Calculated properties

HSE06 hybrid DFT predicts that ordered Sn0.375Ge0.625 in P-43m, No. 215 has a N(E) within ~0.2 eV of E_F of 0.036 states/eV per atom.
DD-RSH-CAM gives the cadmium indium selenide CdIn2Se4 in I-42m, No. 121 a calculated E_g (direct) of 1.971 eV. As measured, CdIn2Se4 (α, P-42m) has a smallest direct gap of 1.73 eV (absorption edge).
evGW0@r²SCAN gives α-HgS (under uniaxial strain of +0.75% in the [0001] direction) a calculated E_g (direct) of 2.549 eV. Experiment gives unstrained HgS (P3121) a band gap of 2.1 eV (red form).
r2SCAN meta-GGA gives ordered Cs0.2K0.8H in C2/m, No. 12 a m_h* (harmonic average over directions) of 1.666 mₑ.
DFT (PBEsol) predicts that the cadmium nickel oxide Cd5NiO6 in C2/m, No. 12 has a polycrystalline P-wave velocity of 5.156 km/s, an isotropic aggregate V_S of 2.449 km/s and a θ_D from elastic constants of 356.1 K.
MACE-MPA-0 (machine-learned potential) predicts that the lutetium hafnium niobium oxide LuHf2NbO8 in I-4, No. 82 has a V/N of 12 A^3/atom.
r²SCAN+rVV10 predicts that the rubidium sodium zinc phosphide RbNaZn2P2 in P-3m1, No. 164 (remark: doubtful) has an electron effective mass of 0.50 mₑ.
MACE-MPA-0 (machine-learned potential) predicts that ordered Mo0.5W0.5Au5 in C2/m, No. 12 has a Voigt–Reuss–Hill shear modulus of 32.89 GPa, a Young's modulus (Voigt–Reuss–Hill average) of 91.88 GPa, a highest Γ-point phonon frequency of the simulation cell of 148.1 cm^-1, a ΔH_mix relative to WAu5 (Cmmm) and MoAu5 (Cmmm) of -0.672 meV atom⁻¹, an isotropic Poisson ratio (VRH) of 0.397 and a polycrystalline P-wave velocity of 3.308 km/s.
AM05 predicts that the copper zinc bromide Cu2ZnBr4 in P-42m, No. 111 has a ΔE_f of -0.5 eV atom⁻¹.
WC predicts that TiRh3 in Pm-3m (-1.5% uniaxial strain along [001]) has a N(E) within ~0.2 eV of E_F of 0.928 states/eV per atom and a ⟨v_F⟩ of 4.034 10⁵ m/s.
DFT (PBEsol) gives Gd3Na2InS6 in C2/m a m_h* (harmonic average over directions) of 0.832 mₑ, a Voigt–Reuss–Hill shear modulus of 25.97 GPa, a Young's modulus (Voigt–Reuss–Hill average) of 65.43 GPa, a highest spin magnetic moment among all atomic sites of 6.920 μ_B, an isotropic Poisson ratio (VRH) of 0.260 and a polycrystalline P-wave velocity of 4.074 km/s.
r2SCAN meta-GGA predicts that Ag2O3 in Fdd2 (-2% biaxial strain in the (100) plane) has a frequency of the lowest Γ-point optical mode (negative values denote imaginary frequencies) of 108.3 cm^-1.
r²SCAN+D4 gives Sr2CaSbBr2Cl in P4/mmm, No. 123 a mean high-frequency relative permittivity of 4.255 and a long-wavelength index of refraction (isotropic average) of 2.063.
DFT (PBEsol) gives ZnC4H4Se4 in C2, No. 5 a static dielectric constant κ of 6.
DFT-LDA gives Zr2MoAu intermetallic in Fm-3m, No. 225 a V/N of 18 A^3/atom.
PET-OMat-S (machine-learned potential) gives Mg2CdSe2Te in Cmc21, No. 36 (under uniaxial strain of -1% in the [100] direction) a V/N of 30 A^3/atom.
PET-OMat-S (machine-learned potential) predicts that Ba2ZrMnO6 in Fm-3m (remark: not the ground state) has a bulk modulus B of 146 GPa.
HSE06 hybrid DFT gives In2Ge2O7 in C2/m, No. 12 (at a pressure of 12 GPa) a calculated E_g (direct) of 4.459 eV. Experiment gives In2Ge2O7 (C2/m) at ambient pressure a band gap of 4.43 eV.
r2SCAN meta-GGA predicts that B2 RhZn has an intrinsic resistivity at 300 K of 5 uOhm cm.
r2SCAN meta-GGA gives β-Ge3N4 in P63/m, No. 176 ((10-10)-plane biaxial strain: -3%, cell clamped out of plane) a total energy per atom referenced to zero strain of 34.93 meV atom⁻¹ and a mean biaxial stress (tension positive) of -16.04 GPa.
HISS gives InGaSbAs in P4/nmm (remark: doubtful) a N(E) within ~0.2 eV of E_F of 0.331 states/eV per atom.
r2SCAN meta-GGA gives Cd2InAl3O8 in R-3m a ρ_calc of 5.795 g/cc, a nearest-neighbor distance averaged over all atoms of 1.981 Å, a unit-cell parameter a of 5.938 Å, a c of 15.44 Å and an average Cd-site bond length (4 nearest neighbors) of 2.146 Å.
r2SCAN meta-GGA predicts that Zr2TaIr in P42/mmc has a V/N of 19 A^3/atom.
r2SCAN meta-GGA predicts that AgF2 in P21/c (-0.5% biaxial strain in the (001) plane) has a V/N of 15 A^3/atom. As measured, unstrained AgF2 (Pbca) has a volume of 13.80 Å³/atom (diffraction).